Calculated properties

Within AK13, Ge2Sn4Se5Te [No. 156] is found to have a theoretical bandgap energy of 0.77 eV. NaInS2 [R3m] was studied in DD-PBE0, where its theoretical bandgap energy equals 2.95 eV. Experimentally, NaInS2 (R-3m) has a band gap of 2.3 eV. Within DFT (r2SCAN), ordered Sn0.2Ge0.8 [No. 74] is found to have a theoretical bandgap energy of 0.00 eV. VWPt2 [No. 65] was studied in HISS+SOC, where its theoretical bandgap energy equals 0.00 eV. Within DFT (r2SCAN), rubidium hexaiodotellurate (Rb2TeI6) [No. 225] (with the lattice vectors of Cs2TeI6) is found to have a theoretical bandgap energy of 1.59 eV. In the lab, unstrained Rb2TeI6 (P4/mnc) shows an optical gap of 1.46 eV (300 K, diffuse reflectance). tellurium (Te) [No. 152] (ε_[0001] = +1%, uniaxial) was studied in DFT (r2SCAN), where its theoretical bandgap energy equals 0.46 eV. In experiments on unstrained Te (hexagonal, P3121), the band gap is 0.34 eV. ScAs3Se6 [No. 160] was studied in GW (G0W0@PBEsol), where its theoretical bandgap energy equals 0.94 eV. Li2MgCdAs2 [No. 115] was studied in hybrid DFT (HSE06), where its theoretical bandgap energy equals 1.62 eV. Within DFT (PBEsol), W2S3O3 [C2/m] is found to have a theoretical bandgap energy of 0.00 eV. NiZrO3 [No. 148] was studied in mTASK, where its theoretical bandgap energy equals 3.10 eV. Within B1WC, InAl2P2As [No. 156] (ε_biax = +4.5% in the (10-10) plane) is found to have a theoretical bandgap energy of 1.11 eV. Within DFT (PBEsol), Ca2P [I41/amd] is found to have a theoretical bandgap energy of 0.00 eV. PtZn2 [I4/mmm] (on the lattice of PtAu2) was studied in HSE12+SOC, where its theoretical bandgap energy equals 0.00 eV. Within r2SCAN+SOC, Hf2Nb5 [R-3m] is found to have a theoretical bandgap energy of 0.00 eV. Within hybrid DFT (HSE06), Ca2CdZnSe4 [No. 38] is found to have a theoretical bandgap energy of 2.49 eV. LaAuOS [No. 67] was studied in WC, where its theoretical bandgap energy equals 0.81 eV. Within PBEsol+D3(BJ), MgN6 [Fddd] is found to have a theoretical bandgap energy of 4.37 eV. La2NiInC [No. 123] was studied in hybrid DFT (HSE06), where its theoretical bandgap energy equals 0.00 eV. cesium pentafluoroaluminate (Cs2AlF5) [No. 123] was studied in hybrid DFT (HSE06), where its theoretical bandgap energy equals 7.63 eV. wurtzite ZnTe [P63mc] (+1.2% biaxial strain in the (10-10) plane) was studied in hybrid DFT (HSE06), where its theoretical bandgap energy equals 2.11 eV. Experimentally, ZnTe (P63mc) has a band gap of 2.3 eV (nanostructure, micro-photoluminescence of single nanowires at room temperature). Pb3CdS2Se2 [No. 160] (ε_[11-20] = -1.5%, uniaxial) was studied in hybrid DFT (HSE06), where its theoretical bandgap energy equals 0.96 eV. Within TASK, GaAlAsSb [No. 156] is found to have a theoretical bandgap energy of 1.44 eV. AsOF [No. 2] (under 8 GPa pressure) was studied in v2-sregTM, where its theoretical bandgap energy equals 4.05 eV. B19 MoIr [No. 51] was studied in DFT (r2SCAN), where its theoretical bandgap energy equals 0.00 eV. When it is measured, the band gap is 0 eV (a metal, no gap).